| Formula | Space group | Case | Functional | Remark | Result | measured |
|---|---|---|---|---|---|---|
| platinum boride (Pt3B) | No. 193 | - | r2SCAN meta-GGA | - | ΔE_f -0.22 eV atom⁻¹ | - |
| magnesium chromium vanadium oxide (MgCrV2O6) | No. 146 | - | r2SCAN meta-GGA | - | computed bandgap 0.14 eV | - |
| LuMg2TaN4 | P4122 | - | r2SCAN meta-GGA | - | magnetic moment 0.00 μB/atom | - |
| La2O2(TeO3) | No. 2 | - | DFT (PBE) | - | ΔE_f -2.61 eV atom⁻¹ | - |
| zinc blende SiC | - | - | HSE06 hybrid DFT | - | computed smallest valence-to-conduction band separation at the same k-point 5.72 eV | smallest direct gap = 6.0 eV (3C, 298 K) |
| Mn7O6F2 | No. 8 | - | r²SCAN+U | - | calculated density 3.95 g/cm^3; E_compound − E_competing phases 120 meV atom⁻¹ | - |
| lithium scandium sulfide (LiScS2) | No. 141 | - | r2SCAN meta-GGA | - | shear modulus 48 GPa; Young's modulus (Y) 115 GPa | - |
| Al2VO4 | Imma | - | DFT (PBE) | - | ΔE_f -2.47 eV atom⁻¹ | - |
| LiGeN2 | No. 33 | - | HSE06 hybrid DFT | - | computed bandgap 0.86 eV | - |
| β1-NiZn | P4/mmm | - | r2SCAN meta-GGA | - | calculated density 8.91 g/cm^3; E_compound − E_competing phases -51 meV atom⁻¹; cohesive energy (E_coh) 3.32 eV atom⁻¹; total density of states (TDOS) at E_F 0.27 per eV per atom | - |
| rubidium lithium aluminum fluoride (Rb2LiAlF6) | No. 166 | - | HSE06 hybrid DFT | - | computed smallest valence-to-conduction band separation at the same k-point 9.81 eV | - |
| palladium aluminum sulfide (PdAl2S4) | No. 87 | - | HSE06 hybrid DFT | - | computed bandgap 2.93 eV | - |
| TmN | Fm-3m | - | DFT (PBE) | - | mean atomic volume 13.9 Å3/atom | volume = 13.90 Å³/atom (diffraction) |
| cobalt beryllium silicide (CoBeSi) | No. 63 | - | r2SCAN meta-GGA | - | mean atomic volume 9.8 Å3/atom | - |
| tantalum beryllium carbide (TaBe2C2) | No. 164 | spin polarization neglected | r2SCAN meta-GGA | - | ΔE_f -0.43 eV atom⁻¹ | - |
| TmPtSn | P-62m | - | DFT (PBE) | - | ΔE_f -1.08 eV atom⁻¹ | - |
| HoAu3 | Pm-3m | - | DFT (PBE) | - | K_0 102 GPa | - |
| (H3O)CoBr3 | No. 4 | - | r2SCAN meta-GGA | - | calculated density 3.19 g/cm^3; E_compound − E_competing phases 23 meV atom⁻¹; cohesive energy (E_coh) 3.05 eV atom⁻¹ | - |
| Pr10Si6O20(CN2)N4 | No. 2 | - | r2SCAN meta-GGA | 4f moments left out | magnetic moment 0.00 μB/atom | - |
| sodium nickel iron oxide (Na2NiFeO4) | No. 7 | - | r²SCAN+U | - | calculated density 4.55 g/cm^3 | - |
| In2Th3I12Cl2 | C2 | no spin | r²SCAN+rVV10 | - | computed bandgap 2.37 eV | - |
| BaB4O7 | No. 31 | - | r2SCAN meta-GGA | - | ΔE_f -2.81 eV atom⁻¹ | - |
| K2NiO3 | Cmcm | - | r²SCAN+U | - | calculated density 2.90 g/cm^3 | - |
| WBO4 | I41/amd | - | r²SCANh | - | highest magnetic moment on any atom 0.46 μ_B; magnetization 0.00 T; energy by which FM order is favored over the best competing order -68 meV per magnetic atom | - |